Computed values

Ag1 Ba1 O6 Ta1 Ti1(210) slab (space group #216) / DFT-r2SCAN / surface energy per unit area: 1.18 J/m²
La2AsCl2 (space group R-3m) / DFT (LDA) / net magnetic moment μ: 0.00 μ_B/atom
Ag3 As12 Ge3 K1 Si3 Sn4 (space group #146), temperature: 300, bands: hse06, carriers: holes, doping: 19 / AMSET without the carriers' screening of phonons (r2SCAN's bands fitted to HSE06's, with spin-orbit coupling) / AMSET thermopower at 300 K for 10¹⁹ cm⁻³ hole doping: 383 μV K⁻¹ / peak thermoelectric power factor (PF) for holes calculated with AMSET at 300 K: 23.1 μW/(cm K²) / maximum p-type power factor along the best axis at 300 K from AMSET: 45.7 μW/(cm K²) / p-type power factor anisotropy at 300 K (AMSET, best-axis peak over worst-axis value at the same doping): 3.9 / maximum p-type thermoelectric figure of merit at 300 K (assumed κL): 0.55
MnCu4Sn (space group F-43m) / DFT-r2SCAN / density: 8.56 g/cm^3 / E_hull (compound itself excluded from the hull): 5 meV/atom / cohesion energy: 3.72 eV per atom / Fermi-level density of states: 0.15 per eV per atom
B3 Be1 Zr2 (space group #191) / DFT-r2SCAN / shear modulus: 204 GPa / Young modulus: 460 GPa
NbSi2N4 (space group R3m), double counting: following, bands: r2scan, kelvin: 600, wavelength: 633 / r2SCAN+DMFT at 600 K with no U on the anions, paramagnetic, from the conductivity under 0.5 eV / plasma energy from the DMFT conductivity integrated up to 0.5 eV: 2.00 eV
orthorhombic germanium(II) sulfide (space group #62) / DFT-HSE06 / theoretical band-gap energy: 0.93 eV [measured: band gap = 1.69 eV (orthorhombic layered alpha-GeS, 0 K, optical absorption)]
Na2 O3 Sn2 (space group #199) / DFT-r2SCAN / density: 4.76 g/cm^3 / E_hull (compound itself excluded from the hull): 131 meV/atom / cohesion energy: 3.97 eV per atom